formula, space group, case, measured, method, remark, result
Mg2Cd3ZnO6, C2, -, -, DFT (PBEsol), without LO-TO splitting, highest phonon wavenumber at q = 0 (without LO–TO splitting) 625 1/cm
TiRuGa, Imma, -, -, r2SCAN meta-GGA, -, ΔEf -0.4 eV per atom
InGa2AlP4, P-42m, -0.5% biaxial strain in the (001) plane, -, DD-r²SCANH, -, computed Eg 2.3 eV
Ti6IrBi, Pm-3, +0.5% biaxial strain in the (001) plane, -, HSE06 hybrid DFT, -, V/N 17 A^3/atom
In3VO4, Imm2, -, -, HISS, doubtful, electron band mass 0.37 m_0
Ti2Pt3Ga, P4/mmm, -, -, r²SCAN+SOC, doubtful, density of electronic states g(E) within roughly 0.2 eV on either side of the Fermi level 0.913 states/eV per atom
W3VSi4, Pmmm, -, -, PBEsol+DMFT, -, largest long-lived d-shell local moment in the paramagnetic state 0.296 μ_B; instantaneous d-shell moment (maximum over sites) 1.834 μ_B; quasiparticle mass enhancement 1.112
3R-TaSe2, -, at 4 GPa, "TaSe2 (R3m) at ambient pressure: band gap = 0 eV (a metal, no gap)", HISS, -, computed Eg 0.0 eV
MoRh2, Immm, -, -, rev-vdW-DF2, -, ΔEf -0.2 eV per atom
Hf2PdAg, P4/mmm, -, -, OFR2, -, ΔEf -0.3 eV per atom
Sn4PbSi3, R3m, at the lattice parameters of Sn4GeSi3, -, HSE06 hybrid DFT, -, computed Eg 0.0 eV
TaTi3Si2Ge2, Pmmm, -, -, r2SCAN meta-GGA, -, computed Eg 0.0 eV
AlInWO6, P312, +2% biaxial strain in the (10-10) plane, -, DFT (PBEsol), -, V/N 11 A^3/atom
SrRuO3, I4/mcm, -1% uniaxial strain parallel to [001], "unstrained SrRuO3 (phase not stated): band gap = 0 eV (metallic, no gap)", HSE06 hybrid DFT, -, computed Eg 0.0 eV
Au3AgZn4, R-3m, at 10 GPa, -, PBEsol+D3(BJ), -, density of electronic states g(E) within roughly 0.2 eV on either side of the Fermi level 0.231 states/eV per atom
Li2SnN2, P-3m1, -, -, r2SCAN meta-GGA, -, V/N 10 A^3/atom
LaMgNi2Ga2, P-3m1, at 3 GPa, -, AM05, -, density of electronic states g(E) within roughly 0.2 eV on either side of the Fermi level 0.606 states/eV per atom
Cu2ZrTe3, C2/m, at 4 GPa, -, MACE-MPA-0 (machine-learned potential), without LO-TO splitting, highest phonon wavenumber at q = 0 (without LO–TO splitting) 205 1/cm
Ti3Se2S4, C2/m, -, -, HISS, doubtful, "computed direct gap Eg,dir 1.293 eV"
WC-type RuB, -, -, -, SG4, -, density of electronic states g(E) within roughly 0.2 eV on either side of the Fermi level 0.267 states/eV per atom; average band velocity magnitude at EF 6.775 10⁵ m/s
HfZrSe3Te, P3m1, -, -, optPBE-vdW, -, density of electronic states g(E) within roughly 0.2 eV on either side of the Fermi level 0.187 states/eV per atom
InAl2P2Bi, I-4m2, -, -, DFT (PBEsol), -, V/N 25 A^3/atom
ordered Zn0.4Hg0.6Te, I-4m2, -, -, r2SCAN meta-GGA, doubtful: the gap is so narrow that the bands may be inverted, harmonic mean of the directional hole effective masses 0.060 m_0
PtNi, R-3m, -, -, EAM (force field), without LO-TO splitting, highest phonon wavenumber at q = 0 (without LO–TO splitting) 255 1/cm
CsRbGaInO4, P2/m, -, -, r²SCAN+D3(BJ), -, V/N 15 A^3/atom
HfZrRu2Sb2, P-4m2, -1.2% uniaxial strain parallel to [110], -, HSE06 hybrid DFT, -, V/N 20 A^3/atom
In3Al2AsSb4, R3m, -, -, r2SCAN meta-GGA, -, ΔEf -0.3 eV per atom
IrNiCu2Al4, Pmmm, -, -, r2SCAN meta-GGA, -, density of electronic states g(E) within roughly 0.2 eV on either side of the Fermi level 0.322 states/eV per atom
HfPdAgIn, F-43m, -, -, sX-LDA, -, computed Eg 0.0 eV
Mg2Al2Se3Te2, P-3m1, -, -, rev-vdW-DF2, -, B0 33 GPa
ordered InP0.5Sb0.5, C2/m, -, -, r2SCAN meta-GGA, -, transverse elastic wave velocity in the polycrystal 1.973 km/s; Debye temperature from elastic wave velocities 227.2 K
MoNi4, I4/m, -, volume = 11.66 Å³/atom (diffraction), DFT-LDA, -, V/N 11 A^3/atom